Computed values

compound	symmetry	case	method	remark	result	experiment
ThRh₂B₂C	I4/mmm	(112) slab	DFT-r2SCAN	-	γ_surf 1.89 J/m²	-
CsCu₄S₃	P4/mmm	(001) slab	DFT-PBE	-	work function φ 1.34 eV	-
Hf2Ge3Sb	Cmcm	(010) surface	DFT-r2SCAN	on (010), nearest to Sb	H₂ dissociation barrier starting from the gas-phase molecule at the r2SCAN level 0.94 eV; r2SCAN saddle-point energy for H₂ dissociation 0.94 eV; r2SCAN dissociative adsorption energy of H₂ (adjacent fragments) -0.14 eV	-
GaP grown in a hydrogen ambient (10^−2 bar, 500 °C, anion share 0.2) with Zn at a doping level of 10^17.2 cm⁻³ and given a post-growth anneal at 500 °C	-	-	VASP (PBEsol with hybrid band edges)	-	log₁₀ of the free-hole density nh in cm⁻³ 17.16; acceptor level above the valence band maximum 0.0451 eV; log10 concentration at the solubility limit (at./cm³) 17.38; solute supersaturation Δμ -0.0519 eV	-
LiBaSb	Pnma	-	DFT-HSE06	-	calculated min. direct gap 1.03 eV	-
LaNi₂Ga₃	P6/mmm	(10-10) slab	RPBE	-	RPBE energy of CH₄ fragments coadsorbed on neighboring sites 0.67 eV	-
Ba₂OTe	P4/nmm	-	DFT-r2SCAN	-	enthalpy of formation -2.49 eV atom⁻¹	-
Al2SeS2	I41md	-	r2SCAN+rVV10	-	mean atomic volume 24.0 Å³/atom	-
CoFe2AsTe5	P-1	-	r2SCAN+rVV10	-	mean atomic volume 20.2 Å³/atom	-
LuFe₂Si₂	I4/mmm	(001) slab	RPBE	-	non-dissociative NH₃ adsorption energy with the RPBE functional -0.73 eV	-
CsMoO₂F₃	Imma	-	DFT-r2SCAN	-	mean atomic volume 18.4 Å³/atom	volume 17.89 Å³/atom (diffraction)
SrNdAlO₄	I4mm	-	DFT-r2SCAN	-	crystal density 6.21 g/cm3; ΔE vs. competing phases -1 meV atom⁻¹	-